DFT results

Calculations on Cd$_2$Sn$_2$SbP$_3$ (space group C2) with r2SCAN+rVV10 and r2SCAN yield a mean electronic permittivity of 12.47.

Calculations on GaGeSbSe (space group P3m1) with r2SCAN+rVV10 and r2SCAN yield a mean electronic permittivity of 10.70.

Calculations on ordered Hg$_{0.25}$Cd$_{0.75}$Te (space group P$\bar{4}$3m) with r2SCAN yield a mean electronic permittivity of 8.80, a mean static permittivity of 13.1, a mean polar phonon of 15 meV and a mean phonon of 12 meV.

Calculations on Ba4Ir3NbO12 (space group R-3m) with r2SCAN yield a mean electronic permittivity of 7.59.

With r2SCAN+rVV10 and r2SCAN, we obtain for ordered AuSe$_{0.5}$S$_{0.5}$ (space group Cm) a mean electronic permittivity of 12.61.

Calculations on LiSr3TaO6 (space group R-3c) with r2SCAN yield a mean electronic permittivity of 3.70, a mean static permittivity of 19.6, a mean polar phonon of 64 meV and a mean phonon of 35 meV.

With r2SCAN, we obtain for potassium dimesoperiodate (space group P6$_3$/mmc) a mean electronic permittivity of 2.59.

With r2SCAN+rVV10 and r2SCAN, we obtain for CdGaSbS (space group R3m) a mean electronic permittivity of 9.21.

Calculations on 2H-tungsten(IV) selenide with r2SCAN yield a mean electronic permittivity of 11.70, a mean static permittivity of 11.9, a mean polar phonon of 32 meV and a mean phonon of 24 meV. As measured, WSe2 (P63/mmc) has a static permittivity of 9 (along c).

With r2SCAN+rVV10 and r2SCAN, we obtain for CuGa$_5$Te$_8$ (space group C2) a mean electronic permittivity of 10.54.

Calculations on Cu$_2$In$_2$Te$_3$S (space group C2) with r2SCAN+rVV10 and r2SCAN yield a mean electronic permittivity of 11.34.

Calculations on Ca3SiO (space group Pnma) with r2SCAN yield a mean electronic permittivity of 13.83.

With r2SCAN, we obtain for Ba$_2$SrTi$_3$O$_9$ (space group Cmm2) a mean electronic permittivity of 5.50.

With r2SCAN, we obtain for wolframite indium orthotantalate a mean electronic permittivity of 4.50, a mean static permittivity of 16.5, a mean polar phonon of 75 meV and a mean phonon of 46 meV.

With r2SCAN+rVV10 and r2SCAN, we obtain for BaSrAgBi (space group F$\bar{4}$3m) a mean electronic permittivity of 29.92.

Calculations on calcium hexafluoroarsenate (space group P$\bar{4}$m2) with r2SCAN+rVV10 and r2SCAN yield a mean electronic permittivity of 1.93.

Calculations on La$_4$NiO$_8$ (space group Cmmm) with r2SCAN+U and r2SCAN yield a mean electronic permittivity of 5.76.

Calculations on Cu$_2$HgSiSe$_3$S (space group Cm) with r2SCAN yield a mean electronic permittivity of 10.46.

With r2SCAN, we obtain for Th3P4 (space group I-43d) a mean electronic permittivity of 18.74.

Calculations on TbAgSe$_2$ (space group I4$_1$md) with r2SCAN yield a mean electronic permittivity of 7.99.

Calculations on Bi$_2$Cu$_2$O$_2$TeS (space group P4mm) with r2SCAN yield a mean electronic permittivity of 13.20.

Calculations on antimony tritelluride (space group C2/m) with r2SCAN+rVV10 and r2SCAN yield a mean electronic permittivity of 26.48. Experimentally, Sb2Te3 (R-3m) has an electronic permittivity of 51 (in the basal plane).

Calculations on Ag3VO4 (space group I-42m) with r2SCAN yield a mean electronic permittivity of 5.00.

Calculations on Ba$_3$SnO$_4$ (space group Pmn2$_1$) with r2SCAN yield a mean electronic permittivity of 4.57.

With r2SCAN, we obtain for ordered Hf$_{0.5}$Zr$_{0.5}$O$_2$ (space group P$\bar{4}$m2) a mean electronic permittivity of 4.90, a mean static permittivity of 62.8, a mean polar phonon of 64 meV and a mean phonon of 45 meV. Measurements on Hf0.5Zr0.5O2 (alloy) find a static permittivity of 61 (10 nm film, 1 kHz, zero bias, oxygen-deficient (0.1 s ozone dose), mixed orthorhombic/tetragonal, small-signal capacitance).

Calculations on 6H-barium titanium oxide with r2SCAN yield a mean electronic permittivity of 5.45. Experimentally, BaTiO3 (P4mm) has an electronic permittivity of 5.76 (square of refractive index).

Calculations on AgMgGaTe$_3$ (space group Cm) with r2SCAN+rVV10 and r2SCAN yield a mean electronic permittivity of 7.93.

With r2SCAN, we obtain for monocalcium gallate (space group Ama2) a mean electronic permittivity of 3.20.

Calculations on AgInGa$_4$Te$_8$ (space group C2) with r2SCAN+rVV10 and r2SCAN yield a mean electronic permittivity of 9.65.

Calculations on zircon-type lutetium vanadate with r2SCAN yield a mean electronic permittivity of 4.10, a mean static permittivity of 12.3, a mean polar phonon of 59 meV and a mean phonon of 48 meV.

Calculations on ordered In$_{0.75}$Al$_{0.25}$Sb (space group P$\bar{4}$3m) with r2SCAN+rVV10 and r2SCAN yield a mean electronic permittivity of 13.34.

Calculations on monoclinic Li2SnO3 (space group C2/c) with r2SCAN yield a mean electronic permittivity of 3.40, a mean static permittivity of 17.5, a mean polar phonon of 70 meV and a mean phonon of 44 meV.